Computed values

With MACE-MPA-0 (machine-learned potential), we obtain for Ti3Fe2Co [Cm] (remark: without LO-TO splitting) a highest Γ-point phonon frequency of 279 1/cm.
With r2SCAN+rVV10, we obtain for Ta₂IrO₆ [P-3m1, no. 164] (remark: doubtful: it includes the strain energy of another functional's geometry) an E_f of -2.1 eV/atom.
With rVV10, we obtain for C2H6Hg [P21/c] a unit-cell parameter a of 7.221 angstrom, a b-axis lattice constant of 7.895 angstrom, a length of lattice vector c of 7.550 angstrom, a theoretical density of 4.013 g/cm^3, a mean nearest-neighbour (NN) spacing of 1.213 angstrom and a ∠(a, c) of the conventional cell of 117.5 deg.
With HSE06, we obtain for Cu₂In₃Bi₂ [C2/m, no. 12] an E_f of 0.1 eV/atom.
Calculations on Sn₂Si₅C [I-4, no. 82] (+3.6% biaxial (001) strain at constant perpendicular cell length) with r2SCAN yield a theoretical lowest direct band-gap energy E_dir of 0.422 eV.
With vdW-DF2, we obtain for ZrNAt [Pmmn, no. 59] (remark: without LO-TO splitting) a highest Γ-point phonon frequency of 574 1/cm.
Experiment gives Zn3As2 (Pn-3m) a volume of 19.61 Å³/atom (diffraction). Calculations on Zn₃As₂ [R-3c, no. 167] with PET-MAD-S 1.6 (machine-learned potential) yield a volume per atom of 19 Å³/atom.
Calculations on InSb4Te7 [P-3m1] (-1.6% biaxial strain in the (0001) plane) with r2SCAN+D3(BJ) yield a volume per atom of 32 Å³/atom.
Calculations on ordered ScCo₂Sn₀.₅Ge₀.₅ [P4/nmm, no. 129] with r2SCAN+rVV10 yield an E_f of -0.4 eV/atom.
With TM, we obtain for Ge₂PbC₂ [Ima2, no. 46] (remark: doubtful: it includes the strain energy of another functional's geometry) an E_f of 0.7 eV/atom.
Calculations on Hf₂Zr₂Al₃ [P6/mmm, no. 191] (+2% biaxial (0001) strain at constant perpendicular cell length) with LAK yield a density of electronic states g(E) within roughly 0.2 eV on either side of the Fermi level of 0.402 states/eV per atom.
With r2SCAN, we obtain for Ba₃Bi₂O₇ [I4/mmm, no. 139] ((001) in-plane biaxial strain of +2%) a relative change in the (001) interplanar spacing of -1.265 %.
Calculations on AgAuAl₂S₄ [P222₁, no. 17] with PBEsol yield a theoretical density of 4.924 g/cm^3, a mean nearest-neighbour (NN) spacing of 2.315 angstrom, a unit-cell parameter a of 5.579 angstrom, a b-axis lattice constant of 10.53 angstrom, a length of lattice vector c of 5.593 angstrom and an average of the 4 shortest interatomic distances from the Al site of 2.264 angstrom.
With SCAN, we obtain for NbMoWReSe8 [Pmm2] a density of electronic states g(E) within roughly 0.4 eV on either side of the Fermi level of 0.380 states/eV per atom.
Calculations on Be₂Si [Fm-3m, no. 225] with PET-OMAD-S (machine-learned potential) yield an E_f of 0.2 eV/atom.
With PBEsol, we obtain for FePt₂Ga [I4/mmm, no. 139] (ε_[001] = +2%, uniaxial) a longitudinal stress in uniaxial tension (+) or compression (−) of 3.509 GPa.
Calculations on Y₂Sc₂InN₅ [C2/m, no. 12] with WC yield a hole conductivity effective mass (directional harmonic mean) of 0.482 m_0.
Calculations on CH3Cl3Sn [Pnma] (at 4 GPa) with r2SCAN+D3(BJ) yield a theoretical lowest direct band-gap energy E_dir of 4.038 eV.
With rVV10, we obtain for C₁₈F₁₂ [C2/c, no. 15] (remark: without LO-TO splitting) a highest Γ-point phonon frequency of 1611 1/cm.
Calculations on Ba₂InTe₄ [P2₁/m, no. 11] with optPBE-vdW yield a density of electronic states g(E) within roughly 0.4 eV on either side of the Fermi level of 0.087 states/eV per atom.
With MACE-MPA-0 (machine-learned potential), we obtain for Cd3MgO [Pm-3m] a bulk elastic modulus of 172 GPa.
With r2SCAN, we obtain for Na2TiFCl4 [P4/mmm] a theoretical energy gap of 0.5 eV.
With MACE-MPA-0 (machine-learned potential), we obtain for MnFe₃B₄ [C2/m, no. 12] an E_f of -0.4 eV/atom.
Calculations on ordered Cd₂SnS₀.₅Te₂.₅ [P3m1, no. 156] with PBEsol (remark: without LO-TO splitting) yield a highest Γ-point phonon frequency of 180 1/cm.